First-principles data

trigonal Ti2SSeTe2 (P3m1, #156), biaxial ε∥ = -3.6%, (0001) plane by r2SCAN+rVV10 → lattice parameter a 3.486 Å, lattice constant c 13.11 Å, crystallographic density Dx 5.561 g cm⁻³, average nearest-neighbor distance 2.551 Å, shortest S–X distance (X in the first shell) 2.385 Å, longest center-to-vertex distance in the S coordination polyhedron 2.385 Å
rhombohedral ordered In0.6Ga0.4As (R3m, #160), biaxial ε∥ = -1.5%, (0001) plane by r²SCAN → lattice parameter a 4.134 Å, lattice constant c 51.95 Å, crystallographic density Dx 5.563 g cm⁻³, average nearest-neighbor distance 2.514 Å, shortest As–X distance (X in the first shell) 2.446 Å, longest center-to-vertex distance in the As coordination polyhedron 2.642 Å
monoclinic lead sulfide (PbS) (P21/m, #11), pressurized to 3 GPa by r²SCAN → lattice parameter a 5.749 Å, cell parameter along the b axis 3.925 Å, lattice constant c 9.700 Å, crystallographic density Dx 7.263 g cm⁻³, average nearest-neighbor distance 2.711 Å, shortest S–X distance (X in the first shell) 2.682 Å [expt.: PbS (Fm-3m) at ambient pressure: density = 7.5 g/cm³ (300 K)]
Zn6Se2TeS3 (P1) by PBEsol → lattice parameter a 6.809 Å, cell parameter along the b axis 6.816 Å, lattice constant c 6.818 Å, crystallographic density Dx 4.971 g cm⁻³, average nearest-neighbor distance 2.364 Å
Zn7S4Te3 (R3m) by r²SCAN → lattice parameter a 4.039 Å, lattice constant c 69.18 Å, crystallographic density Dx 4.938 g cm⁻³, average nearest-neighbor distance 2.422 Å
rhombohedral ordered BaS0.5Te0.5 (R3m, #160) by r²SCAN → lattice parameter a 4.659 Å, lattice constant c 24.39 Å, crystallographic density Dx 4.718 g cm⁻³, average nearest-neighbor distance 3.310 Å
ZrTi2W (P4/mmm) by PBEsol → lattice parameter a 3.204 Å, lattice constant c 6.808 Å, crystallographic density Dx 8.807 g cm⁻³, average nearest-neighbor distance 2.767 Å
trigonal SrSnF6 (P312, #149) by r²SCAN → lattice parameter a 5.453 Å, lattice constant c 5.320 Å, crystallographic density Dx 3.883 g cm⁻³, average nearest-neighbor distance 2.029 Å, shortest Sn–X distance (X in the first shell) 1.973 Å, longest center-to-vertex distance in the Sn coordination polyhedron 1.973 Å
tetragonal Ag2CuSiTe4 (I-42m, #121) by r²SCAN → lattice parameter a 5.937 Å, lattice constant c 13.03 Å, crystallographic density Dx 5.914 g cm⁻³, average nearest-neighbor distance 2.606 Å, shortest Si–X distance (X in the first shell) 2.553 Å, longest center-to-vertex distance in the Si coordination polyhedron 2.553 Å
LaZnAl (Imm2) by r²SCAN → lattice parameter a 4.674 Å, cell parameter along the b axis 7.768 Å, lattice constant c 7.604 Å, crystallographic density Dx 5.564 g cm⁻³, average nearest-neighbor distance 2.820 Å, mean nearest-neighbour (NN) distance of aluminum for a coordination number of 3 2.674 Å
rhombohedral ordered Zr0.75Ti0.25S2 (R-3m, #166), pressurized to 2 GPa by r2SCAN+D3(BJ) → lattice parameter a 7.170 Å, lattice constant c 17.21 Å, crystallographic density Dx 3.759 g cm⁻³, average nearest-neighbor distance 2.480 Å, shortest Zr–X distance (X in the first shell) 2.533 Å, longest center-to-vertex distance in the Zr coordination polyhedron 2.546 Å
Ag (Fm-3m), +1.6% uniaxial strain along [111] by r²SCAN → lattice parameter a 4.115 Å, crystallographic density Dx 10.29 g cm⁻³, average nearest-neighbor distance 2.890 Å, shortest Ag–X distance (X in the first shell) 2.890 Å, longest center-to-vertex distance in the Ag coordination polyhedron 2.929 Å, average strain perpendicular to the loading direction -0.437 % [expt.: unstrained Ag (Fm-3m): density = 10.492 g/cm³ (293 K, annealed); unstrained Ag (fcc, Fm-3m): a = 4.09 Å]
rhombohedral VFe4AlSi2 (R-3m, #166), biaxial ε∥ = -1.5%, (10-10) plane by HSE06 → lattice parameter a 3.909 Å, lattice constant c 18.86 Å, crystallographic density Dx 7.222 g cm⁻³, average nearest-neighbor distance 2.345 Å, shortest V–X distance (X in the first shell) 2.330 Å, longest center-to-vertex distance in the V coordination polyhedron 2.390 Å
orthorhombic ordered TiSi0.5Ge0.5 (Amm2, #38) by r²SCAN → lattice parameter a 3.630 Å, cell parameter along the b axis 3.567 Å, lattice constant c 9.471 Å, crystallographic density Dx 5.320 g cm⁻³, average nearest-neighbor distance 2.506 Å
hexagonal krypton (Kr) (P63/mmc, #194), pressurized to 3 GPa by HSE06+D3 → lattice parameter a 3.689 Å, lattice constant c 6.024 Å, crystallographic density Dx 3.920 g cm⁻³, average nearest-neighbor distance 3.689 Å, ⟨dNN⟩ (Kr site, 12-fold coordination) 3.689 Å [expt.: Kr (solid, Fm-3m) at ambient pressure: density = 2823 kg/m³, or 2.823 g/cm³ (solid at melting point)]
tetragonal Ta7Pt (I4/mmm, #139) by r²SCAN → lattice parameter a 4.615 Å, lattice constant c 13.15 Å, crystallographic density Dx 17.34 g cm⁻³, average nearest-neighbor distance 2.809 Å, shortest Pt–X distance (X in the first shell) 2.835 Å, longest center-to-vertex distance in the Pt coordination polyhedron 2.835 Å
wurtzite BeO (P63mc) by r²SCAN → lattice parameter a 2.694 Å, lattice constant c 4.376 Å, crystallographic density Dx 3.019 g cm⁻³, average nearest-neighbor distance 1.645 Å, shortest Be–X distance (X in the first shell) 1.645 Å, longest center-to-vertex distance in the Be coordination polyhedron 1.653 Å [expt.: a = 2.698, c = 4.376 Å (wurtzite), density = 3.01 g/cm³ (α)]
monoclinic Ag2BiAsO6 (C2, #5) by r²SCAN → lattice parameter a 5.380 Å, cell parameter along the b axis 9.152 Å, lattice constant c 6.173 Å, crystallographic density Dx 7.200 g cm⁻³, average nearest-neighbor distance 1.974 Å, conventional unit cell angle β 115.3 degrees
monoclinic ordered Ta0.75Nb0.25Pd2 (C2/m, #12) by PBEsol → lattice parameter a 9.344 Å, cell parameter along the b axis 8.364 Å, lattice constant c 4.791 Å, crystallographic density Dx 13.48 g cm⁻³, average nearest-neighbor distance 2.760 Å, conventional unit cell angle β 101.9 degrees
SrCaGe2Se4 (P2/m), -1.2% biaxial strain in the (001) plane by r²SCAN → lattice parameter a 7.136 Å, cell parameter along the b axis 4.118 Å, lattice constant c 7.297 Å, crystallographic density Dx 4.822 g cm⁻³, average nearest-neighbor distance 2.889 Å, shortest Ca–X distance (X in the first shell) 2.974 Å
tetragonal MgYSc2O (P4/mmm, #123) by r²SCAN → lattice parameter a 4.521 Å, lattice constant c 4.777 Å, crystallographic density Dx 3.727 g cm⁻³, average nearest-neighbor distance 2.473 Å
zinc blende cadmium oxide, pressurized to 6 GPa by r²SCAN → lattice parameter a 5.010 Å, crystallographic density Dx 6.781 g cm⁻³, average nearest-neighbor distance 2.170 Å, shortest Cd–X distance (X in the first shell) 2.170 Å, longest center-to-vertex distance in the Cd coordination polyhedron 2.170 Å, dilatation ΔV/V -4.851 % [expt.: CdO (Fm-3m) at ambient pressure: density = 8.15 g/cm³ (293 K, crystalline)]
InVO4 (Cmcm), -0.8% uniaxial strain along [100] by r²SCAN → lattice parameter a 5.699 Å, cell parameter along the b axis 8.558 Å, lattice constant c 6.665 Å, crystallographic density Dx 4.695 g cm⁻³, average nearest-neighbor distance 1.775 Å, shortest V–X distance (X in the first shell) 1.659 Å [expt.: InVO4 (Cmcm): a = 5.765, b = 8.542, c = 6.592 Å (on the paper's own axes); unstrained InVO4 (phase not stated): density = 4.61 g/cm³ (crystalline phase)]
trigonal GaAl5N5P (P3m1, #156), biaxial ε∥ = +3%, (0001) plane by PBEsol → lattice parameter a 3.306 Å, lattice constant c 15.49 Å, crystallographic density Dx 3.461 g cm⁻³, average nearest-neighbor distance 1.949 Å, shortest P–X distance (X in the first shell) 2.207 Å, longest center-to-vertex distance in the P coordination polyhedron 2.392 Å